Simulation summary

| formula | symmetry | system | experiment | functional | remark | result |
|---|---|---|---|---|---|---|
| Fe2PtNi | P3m1 | - | - | PBEsol | doubtful | ρ_calc 12.25 g/cc; mean NN distance 2.519 angstrom; a-axis lattice constant 2.610 angstrom; c-axis lattice parameter 8.399 angstrom; mean bond length between the Fe site and its 12 nearest neighbours 2.587 angstrom |
| FeCo2Pt | #12 | - | - | PBEsol | - | ρ_calc 12.51 g/cc; mean NN distance 2.508 angstrom; a-axis lattice constant 5.015 angstrom; lattice constant b 8.475 angstrom; c-axis lattice parameter 2.554 angstrom; angle between the a and c axes of the conventional cell 115.6 ° |
| LaGeNO2 | #24 | - | - | r2SCAN | - | E_form -2.06 eV per atom |
| InGaAl2N4 | #111 | - | - | LDA | - | electron band mass 0.23 m0 |
| Ca2Mn2N | #123 | (001) biaxial strain, ε = +1% | - | PBE | doubtful: differences from other cells or methods may come from unequal k-meshes, smearings or other settings | maximum atom-resolved spin moment 3.248 Bohr magnetons |
| Cs4GaVAs4 | I222 | - | - | PET-OMat-S (machine-learned potential) | - | bulk elastic modulus 15 GPa |
| MgZnO2 | P3m1 | P3m1 order with 17% unlike pairs | - | PBE+D3 | doubtful: it includes the strain energy of another functional's geometry | E_form -2.11 eV per atom |
| Ca2ZnO2Cl2 | #139 | 10 GPa | - | PET-OMAD-S (machine-learned potential) | - | cell volume per atom 14.4 Å³ per atom |
| rhombohedral BiAlO3 | #161 | - | - | PBEsol | - | calculated E_gap 2.76 eV |
| L10 PtPd | - | (001) biaxial strain, ε = -0.75% | - | PBE | - | calculated E_gap 0.00 eV |
| InAlSb2 | #160 | - | - | PBE | - | a-axis lattice constant 4.541 angstrom; c-axis lattice parameter 22.26 angstrom; ρ_calc 4.828 g/cc; mean NN distance 2.736 angstrom; shortest Sb nearest-neighbour distance 2.688 angstrom; d_max from Sb to its first coordination shell 2.866 angstrom |
| YPt2AlP | #129 | - | - | r2SCAN | - | cell volume per atom 17.8 Å³ per atom |
| wurtzite GaN | P63mc | -1.2% uniaxial strain along [1-100] | unstrained GaN (P63mc): highest zone-centre phonon = 692 cm⁻¹ (300 K, inelastic x-ray scattering) | Stillinger-Weber (force field) | without LO-TO splitting | top zone-centre optical mode 871 cm^-1 |
| SiGe | #119 | - | - | LAK | - | cell volume per atom 17.0 Å³ per atom |
| ScTiN2 | #123 | - | - | PET-OMat-S (machine-learned potential) | - | G_Hill 160.6 GPa; polycrystalline Young's modulus (Hill) 389.6 GPa; elastic stiffness constant C11 430.3 GPa; elastic stiffness constant C12 133.0 GPa; elastic stiffness constant C13 113.2 GPa; elastic stiffness constant C33 457.2 GPa |
| titanium aluminide (TiAl) | #187 | - | - | PET-OMat-S (machine-learned potential) | - | cell volume per atom 16.6 Å³ per atom |
| YGaAl2N4 | #156 | - | - | revPBE | - | electron band mass 0.24 m0 |
| Gd2SiWO8 | #82 | - | - | PBEsol | - | a-axis lattice constant 5.078 angstrom; c-axis lattice parameter 11.04 angstrom; ρ_calc 7.635 g/cc; mean NN distance 1.835 angstrom; shortest Gd nearest-neighbour distance 2.313 angstrom; d_max from Gd to its first coordination shell 2.451 angstrom |
| Ga4S3Se3 | #10 | - | - | r2SCAN+D3(BJ) | doubtful | average DOS within approximately ±0.2 eV of the Fermi level 0.049 states/eV per atom |
| titanium orthosilicate (TiSiO4) | #216 | - | - | r2SCAN | - | cell volume per atom 20.5 Å³ per atom |
| Mg5CuO6 | #65 | - | - | PBEsol | - | cell volume per atom 9.3 Å³ per atom |
| WN | P63mc | - | WN (P-6m2): bulk modulus = 342 GPa (powder, hydrostatic volume compression) | MACE-MPA-0 (machine-learned potential) | - | bulk elastic modulus 223 GPa |
| IrNi3Si4 | #6 | (010) biaxial strain, ε = +0.75% | - | GFN1-xTB (tight binding) | doubtful: it relaxed to a cell whose proportions differ from the given one's by over 8% | energy difference ΔE with respect to the unstrained lattice 0.592 meV/atom; average in-plane stress (σ_xx + σ_yy)/2 (tensile > 0) 1.006 GPa |
| Pb3C2Ge | #156 | - | - | PET-OMAD-S (machine-learned potential) | - | bulk elastic modulus 63 GPa |